First-principles data

Experimentally, SnSe2 (P-3m1) has a = 3.811, c = 6.137 Å (powder X-ray diffraction) and a density of 6.01 g/cm³ (trigonal). Calculations on 1T-SnSe2 (space group P-3m1) with PBE+D3(BJ) yield a unit-cell parameter a of 3.840 Å, a length of lattice vector c of 6.007 Å, a mass density of 5.988 g/cm^3, a mean nearest-neighbour distance of 2.730 Å and an average distance d_avg from Sn to the 6 nearest atoms of 2.730 Å.

With DFT (PBE), we obtain for In incorporated on the Ge sublattice (next to 4 Ge) in ordered Si0.5Ge2.5C (space group P-42m) (on 1 of 20 sublattice sites) a unit-cell parameter a of 5.101 Å, a length of lattice vector c of 5.370 Å, an average distance from the impurity site to the 4 nearest atoms of 2.525 Å and a relative change in mean atomic volume of 1.317 %.

With DFT-LDA, we obtain for ordered NbAs0.5P0.5 (space group Imm2) a unit-cell parameter a of 3.335 Å, a lattice parameter b of 3.377 Å, a length of lattice vector c of 11.38 Å, a mass density of 7.560 g/cm^3, a mean nearest-neighbour distance of 2.526 Å and a minimum distance between any two atoms of 2.501 Å.

With r2SCAN meta-GGA, we obtain for Al incorporated on the Zn sublattice (site 1 of 3) in ordered Hg0.25Zn0.75Te (space group P3m1) (8.33% Al substitution) a unit-cell parameter a of 4.404 Å, a length of lattice vector c of 14.56 Å, an average distance from the impurity site to the 4 nearest atoms of 2.679 Å and a relative change in mean atomic volume of 1.105 %.

In the lab, SrGa4 (I4/mmm) shows a = 4.44, c = 10.75 Å (diffraction). Calculations on SrGa4 (space group I4/mmm) with DFT (PBEsol) yield a unit-cell parameter a of 4.422 Å, a length of lattice vector c of 10.68 Å, a mass density of 5.827 g/cm^3, a mean nearest-neighbour distance of 2.727 Å and a minimum distance between any two atoms of 2.506 Å.

Calculations on Zn incorporated on the Si sublattice (next to 2 Si, 4 Ti and 3 Zr) in ordered Zr0.5Ti0.5Si (space group P21/m) (+1% biaxial strain in the (100) plane (indexed on the ordered cell), 6.25% Zn doping) with DFT (PBE) yield a unit-cell parameter a of 5.175 Å, a lattice parameter b of 3.761 Å, a length of lattice vector c of 6.879 Å, an average distance from the impurity site to the 9 nearest atoms of 2.710 Å and a relative change in mean atomic volume of 0.369 %.

Calculations on As incorporated on the C sublattice (next to 1 Si) in ZrSiC2 (space group R3m) (ε_biaxial = +3.6%, strain plane (0001) in the ordered-cell basis, doping level 1/14) with DFT (PBEsol) yield a unit-cell parameter a of 3.402 Å, a length of lattice vector c of 16.98 Å, a mean distance between the dopant and the closest atom of 2.357 Å and a relative change in mean atomic volume of 2.773 %.

With r2SCAN meta-GGA, we obtain for Sr incorporated on the Ba sublattice in AcBa3 (space group P63/mmc) (on 1 of 18 sublattice sites) a unit-cell parameter a of 8.731 Å, a length of lattice vector c of 7.010 Å, an average distance from the impurity site to the 12 nearest atoms of 4.321 Å and a relative change in mean atomic volume of -0.581 %.

With DFT (PBE), we obtain for PbCdTi2 (space group I4/mmm) a unit-cell parameter a of 8.633 Å and a length of lattice vector c of 8.509 Å.

Experimentally, TiH2 (I4/mmm) has a = 4.44 Å (ε, face-centred tetragonal, face-centred tetragonal cell, cathodically formed hydride layer) and a density of 3.9 g/cm³ (tetragonal). Calculations on tetragonal titanium hydride with DFT (PBE) yield a unit-cell parameter a of 3.202 Å, a length of lattice vector c of 4.201 Å, a mass density of 3.847 g/cm^3, a mean nearest-neighbour distance of 1.915 Å and a minimum distance between any two atoms of 1.915 Å.

Calculations on Si7C (space group P-4m2) with DFT (PBEsol) yield a unit-cell parameter a of 3.642 Å and a length of lattice vector c of 10.41 Å.

With DFT (PBE), we obtain for W substituting for Ti (site 2 of 2) in HfTiN2 (space group P2/m) (1 in 6) a unit-cell parameter a of 4.413 Å, a lattice parameter b of 4.417 Å, a length of lattice vector c of 6.990 Å, an average distance from the impurity site to the 6 nearest atoms of 2.241 Å and a relative change in mean atomic volume of 0.227 %.

Calculations on TiTaAlC (space group P-3m1) with DFT (PBE) yield a unit-cell parameter a of 3.080 Å, a length of lattice vector c of 13.86 Å, a mass density of 7.810 g/cm^3, a mean nearest-neighbour distance of 2.330 Å and a minimum distance between any two atoms of 2.114 Å.

With DFT (PBEsol), we obtain for ordered Cd0.75Zn0.25S (space group Amm2) a unit-cell parameter a of 4.027 Å, a lattice parameter b of 8.087 Å, a length of lattice vector c of 11.46 Å, a mass density of 4.724 g/cm^3, a mean nearest-neighbour distance of 2.424 Å and an average distance d_avg from Cd to the 4 nearest atoms of 2.513 Å.

Experimentally, BTaO4 (I41/amd) has a = 6.213, c = 5.486 Å (zircon type) and a density of 7.86 g/cm³ (behierite). With DFT (PBEsol), we obtain for BTaO4 (space group I41/amd) a unit-cell parameter a of 6.221 Å, a length of lattice vector c of 5.491 Å, a mass density of 7.993 g/cm^3, a mean nearest-neighbour distance of 1.567 Å and a minimum distance between any two atoms of 1.472 Å.

As measured, GeO2 (tetragonal, P42/mnm) has a density of 6.239 g/cm³ (298 K). With DFT (PBE), we obtain for GeO2 (space group Pa-3) a unit-cell parameter a of 4.766 Å, a mass density of 6.418 g/cm^3, a mean nearest-neighbour distance of 1.948 Å and a minimum distance between any two atoms of 1.948 Å.

As measured, ZnSiO3 (ilmenite, R-3) has a density of 5.253 g/cm³ (X-ray density, powder X-ray diffraction). Calculations on ZnSiO3 (zinc metasilicate) (space group C2/m) with DFT (PBE) yield a unit-cell parameter a of 11.04 Å, a lattice parameter b of 2.805 Å, a length of lattice vector c of 7.629 Å, a mass density of 4.407 g/cm^3, a mean nearest-neighbour distance of 1.806 Å and a conventional unit cell angle β of 115.5 °.

With DFT (PBEsol), we obtain for Nb substituting for Ti in rutile TiO2 (space group P42/mnm) (1 in 8) a unit-cell parameter a of 4.628 Å, a length of lattice vector c of 2.957 Å, an average distance from the impurity site to the 6 nearest atoms of 1.978 Å and a relative change in mean atomic volume of 1.649 %.

With DFT (PBE), we obtain for Al2In (space group P-3m1) a unit-cell parameter a of 3.052 Å, a length of lattice vector c of 7.544 Å, a mass density of 4.606 g/cm^3, a mean nearest-neighbour distance of 2.926 Å and a minimum distance between any two atoms of 2.863 Å.

Calculations on P incorporated on the Se sublattice in ordered AlSe0.5S0.5 (space group P-6m2) (biaxial ε∥ = -2.25% on (0001), doping level 1/8) with PBE+D3(BJ) yield a unit-cell parameter a of 3.555 Å, a length of lattice vector c of 16.01 Å, an average distance from the impurity site to the 3 nearest atoms of 2.318 Å and a relative change in mean atomic volume of -1.365 %.

Calculations on Al4LiNa3O8 (space group C2) with r2SCAN meta-GGA yield a unit-cell parameter a of 7.570 Å, a lattice parameter b of 7.357 Å and a length of lattice vector c of 6.899 Å.

With DFT (PBE), we obtain for InCuCoSb (space group Pmn21) a unit-cell parameter a of 3.988 Å, a lattice parameter b of 5.101 Å and a length of lattice vector c of 7.127 Å.

Calculations on As incorporated on the Se sublattice (next to 3 Bi and 3 Sb) in a sheet of GeBiSbSe4 (on 1 of 16 sublattice sites) with DFT (PBEsol) yield a unit-cell parameter a of 3.973 Å, a vertical distance between the top and bottom atoms of 10.32 Å, an average distance from the impurity site to the 6 nearest atoms of 2.934 Å and a change in the in-plane area per atom of -0.811 %.

Calculations on Si substituting for Ga in GaAl2N3 (space group P3m1) (1 in 4) with DFT (PBEsol) yield a unit-cell parameter a of 3.107 Å, a length of lattice vector c of 7.595 Å, an average distance from the impurity site to the 4 nearest atoms of 1.783 Å and a relative change in mean atomic volume of -1.774 %.